Calculated properties

DFT-HSE06 run on Pb3S2Br2, (001) slab, about 8 Å thick (on the ordered crystal's own axes), with Cl for the outermost Br finished: theoretical band gap = 2.44 eV
GW (G₀W₀@PBEsol) run on rhombohedral ZrSeH2 (space group R3m) finished: theoretical band gap = 1.01 eV
DFT-PBEsol run on GaAl4N5 (space group Imm2) (remark: doubtful: it relaxed to a cell whose proportions differ from the given one's by over 8%) finished: theoretical band gap = 3.06 eV
HISS run on orthorhombic LaO2 (space group Amm2), (010) facet, 5.6 Å film finished: theoretical band gap = 4.72 eV
DFT-PBEsol run on Fe7Ni3, (100) slab, about 13 Å thick ({110} on the underlying cubic axes), with Co for the outermost Fe finished: theoretical band gap = 0.00 eV
HSEsol run on monoclinic Hf3N4 (space group C2/m), (001) facet, 10.8 Å film finished: theoretical band gap = 2.63 eV; vs experimental value: bulk Hf3N4 (I-43d): band gap 1.8 eV (at an unstated temperature, by x-ray absorption and emission)
sX-LDA run on tetragonal Pb2Sn2SSe3 (space group P4mm), (110) facet, 6.0 Å film finished: theoretical band gap = 1.25 eV
HISS run on trigonal TiNb2Ru3 (space group P-3m1), (10-10) facet, 7.6 Å film finished: theoretical band gap = 0.00 eV
vdW-DF-cx run on tetragonal TiAuAl2 (space group P4/mmm) finished: theoretical band gap = 0.00 eV
BEEF-vdW run on Al3Ga3S6TeSe2 (space group Cm) finished: theoretical band gap = 0.60 eV
GLLB-SC run on monoclinic Zr3S2Se4 (space group C2/m), isolated sheet, 3 layers finished: theoretical band gap = 1.34 eV
DFT-r2SCAN run on monoclinic Y5HfN6 (space group C2/m) finished: theoretical band gap = 0.00 eV